{"compound": "TaMoC2(11-20)", "space_group": "P-6m2", "system": "film 5.9 angstroms in thickness", "method": "r²SCAN", "electronic DOS in a window of about ±0.2 eV centered on the Fermi energy [states/eV per atom]": 0.663}
{"compound": "CdHgSSe", "space_group": "P3m1", "system": "Sb substituting for Se, 1 in 9", "method": "GGA-PBEsol", "remark": "doubtful", "total spin magnetic moment of the cell [μB]": 0.498, "largest single-site spin moment (m_max) [μB]": 0.067}
{"compound": "SrPd2Ge2(100)", "space_group": "I4/mmm", "system": "film 4.4 angstroms in thickness", "method": "optB88-vdW", "remark": "doubtful: it includes the strain energy of another functional's geometry", "surface energy [J/m2]": 1.0}
{"compound": "Ni4InSb(11-20)", "space_group": "P-6m2", "system": "film 6.3 angstroms in thickness", "method": "vdW-DF-cx", "work function [eV]": 4.5}
{"compound": "ScN (scandium nitride)", "system": "(001) film, thickness ~11 Å, Y replacing the outermost Sc atoms", "method": "GGA-PBE", "ionization potential [eV]": 2.3}
{"compound": "D019 Ti3Ga", "space_group": "P63/mmc", "method": "r²SCAN", "cell length a [angstrom]": 5.688, "lattice parameter c [angstrom]": 4.614, "measured": "a = 5.742, c = 4.635 Å (diffraction)"}
{"compound": "SrAg2(110)", "space_group": "Imma", "system": "film 6.2 angstroms in thickness", "method": "GGA-PBE", "mean NN distance [angstrom]": 2.957, "distance between the top and bottom atomic planes of the slab [angstrom]": 5.456, "separation of the closest pair of atoms [angstrom]": 2.814}
{"compound": "KAgBr2(10-10)", "space_group": "P-3m1", "system": "film 3.7 angstroms in thickness", "method": "HSE06@PBE", "computed bandgap energy [eV]": 3.6}
{"compound": "ZrMoS4", "space_group": "P-6m2", "system": "neutral point defect Mo_S (next to 3 Mo), cell size N_atoms = 24", "method": "GGA-PBE", "remark": "doubtful: the average over energy may be far from the value at the Fermi level itself, and can even change the other way", "electronic DOS in a window of about ±0.4 eV centered on the Fermi energy [states/eV per atom]": 0.495}
{"compound": "Ge5Si(010)", "space_group": "Imm2", "system": "H-terminated 6.0 Å slab", "method": "GGA-PBE", "electron affinity [eV]": 3.4}
{"compound": "ordered K0.8Na0.2Cl", "space_group": "I4/m", "system": "neutral point defect V_K, cell size N_atoms = 30", "method": "GGA-PBEsol", "mean outward NN displacement Δr around the defect [angstrom]": 0.140, "maximum atomic displacement in the host lattice [angstrom]": 0.300}
{"compound": "ordered W0.5Mo0.5Se2", "space_group": "Pmma", "system": "sheet, 1 ML", "method": "r2SCAN+rVV10", "ionization potential [eV]": 5.5}